DFT results

When W2Hf2SeSTe6 (Pm, monoclinic) is calculated with r²SCAN (remark: doubtful: it includes the strain energy of another functional's geometry), the heat of formation is -0.54 eV/atom.
We ran PBE on SnGe3Si2N8 (Pm, monoclinic) and found that its orientationally averaged effective hole mass (harmonic average) is 1.719 m₀.
When CsK2Ni3F9 (R-3m, rhombohedral) is calculated with PBE+U, the heat of formation is -2.63 eV/atom.
We ran PET-OMat-S+D3(BJ) (machine-learned potential) on rocksalt CaSe and found that its cell volume per atom is 25.3 Å3/atom.
When TiNbSi2 (Immm) (-3.6% uniaxial strain along [010]) is calculated with PBE, the near-Fermi-level density of states (DOS, window half-width ≈ 0.2 eV) is 0.551 states/eV per atom and the mean Fermi speed is 5.149 10⁵ m/s.
We ran PET-MAD-S 1.6+D3(BJ) (machine-learned potential) on NaH4N3C3O4 (P-1, triclinic) and found that its cell volume per atom is 9.5 Å3/atom. Experiment gives it a volume of 9.97 Å³/atom (296 K, diffraction).
We ran PBEsol on L12 Fe3Ga and found that its mean Fermi speed is 2.715 10⁵ m/s, its highest spin magnetic moment among all atomic sites is 2.309 μB, its ħω_p (directional average) is 3.318 eV and its mean ρ0 × λ over crystal directions is 17.36 10⁻¹⁶ Ω m². Experiment gives Fe3Ga (Fm-3m) an ordered moment of 1.7 μB (for Fe).
When In2B3N3As2 (R3m, rhombohedral) is calculated with r2SCAN+rVV10, the cell volume per atom is 12.9 Å3/atom.
We ran PW91 on pyrochlore-type La2Zr2O7 (uniaxially strained by -0.5% along [111]) and found that its calculated min. direct gap is 3.923 eV.
We ran PBEsol on CaH2 (Fm-3m, cubic) (under 1.5 GPa) and found that its frequency of the lowest Γ-point optical mode (negative values denote imaginary frequencies) is 727.9 1/cm.
When In2Ga3AlSb6 (P3m1, trigonal) is calculated with PET-MAD-S 1.6 (machine-learned potential), the bulk modulus B0 is 46 GPa.
When Sr5Rh10Co4Si10 (Fmmm, orthorhombic) is calculated with PBE, the net spin moment is 0.00 Bohr magnetons per atom.
We ran WC on LiRhIn2 (Fm-3m, cubic) and found that its near-Fermi-level density of states (DOS, window half-width ≈ 0.2 eV) is 0.373 states/eV per atom and its mean Fermi speed is 8.965 10⁵ m/s.
When ZrCu2Cd (Fm-3m, cubic) is calculated with PBEsol, the heat of formation is -0.20 eV/atom.
When MgSiO3 (Cm) is calculated with MACE-MPA-0 (machine-learned potential), the heat of formation is -2.63 eV/atom. In experiments on MgSiO3 (enstatite (α1), Pbca), the formation enthalpy is -1550 kJ/mol (298 K).
We ran PBEsol on LaLi2In (Fm-3m, cubic) (under 1 GPa) and found that its cell volume per atom is 21.2 Å3/atom.